Computed values

DFT (PBEsol) predicts that the (10-10) La2BaSe3 surface in P-3m1 (7.5 Å thick) has a work function of 3.3 eV. AM05 gives the (010) surface of Cd3O2S in Cc (5.7 Å film) an EA of 4.3 eV. HSE06 hybrid DFT gives substitutional Ag on the Cd site (site 4 of 6) in Cd6STe5 in P3m1 (1-in-18 replacement) a calculated electronic gap between occupied and empty levels of 0.000 eV. SevenNet-0 (machine-learned potential) predicts that Hf substituting for Ti (site 2 of 4) in Ti4CrCN4 in R3m (1 in 16) has a substitutional energy of 0.0 eV. DFT (PBEsol) gives a (0001)-cut slab of Hg3Eu (t ≈ 8 Å, outermost Eu atoms replaced with Cd) a calculated energy gap of 0.0 eV. DFT (PBEsol) gives Rb4ZrTiSb4 in I222 a volume per atom of 41 Å3/atom. LDA+SOC predicts that the (0001) Co3Cr surface in P63/mmc (3.9 Å thick) (remark: doubtful) has a DOS within ~0.2 eV of EF of 1.269 states/eV per atom, a maximum site-projected spin moment of 1.270 μB and a magnitude of the largest atomic orbital magnetic moment of 0.049 μB. DFT (PBEsol) predicts that MoTaC2 in P-3m1 has a DOS within ~0.4 eV of EF of 0.567 states/eV per atom. r²SCAN+rVV10 predicts that rhombohedral chromium trichloride has a calculated energy gap of 2.3 eV. In the lab, it shows an optical gap of 1.76 eV (single crystal, low-temperature absorbance). rVV10 gives As substituting for Ge (5-fold site) in ZrNi2Ge3 in I4/mmm (1 in 12) (remark: doubtful: it includes the strain energy of another functional's geometry) a substitutional energy of -0.2 eV. r2SCAN meta-GGA gives the (010) AuMgSr surface in Pnma (8.9 Å thick) an E_surf of 0.7 J/m^2. PET-MAD-S 1.6 (machine-learned potential) gives substitutional Pb on the Ag site in ZnCuAgGeTe4 in I-4 (1-in-4 replacement) a substitutional energy of 0.6 eV. rVV10 predicts that Ga substituting for Hg (site 1 of 2) in Hg3ZrSe2Cl6 in P21/c (1 in 6) has a lattice parameter along the a axis of 6.499 angstrom, a lattice parameter b of 7.450 angstrom, a unit-cell parameter c of 13.68 angstrom, a mean dopant–neighbour distance over the 2 closest atoms of 2.714 angstrom and a volume change per atom of -0.253 %. HISS gives Hf4SiN3 in P63/mmc (remark: doubtful: the k-mesh, or the interpolation on it, may be too coarse) a DOS within ~0.4 eV of EF of 0.302 states/eV per atom. mBEEF predicts that the (11-20) Cd2KRbAs2 surface in P-3m1 (11.3 Å thick) (remark: doubtful: it includes the strain energy of another functional's geometry) has an E_surf of 0.4 J/m^2. r2SCAN meta-GGA predicts that substitutional Hg on the Zn site in Ga2ZnRh4Mg in P4/mmm (1-in-4 replacement) (remark: doubtful) has a substitutional energy of 1.9 eV.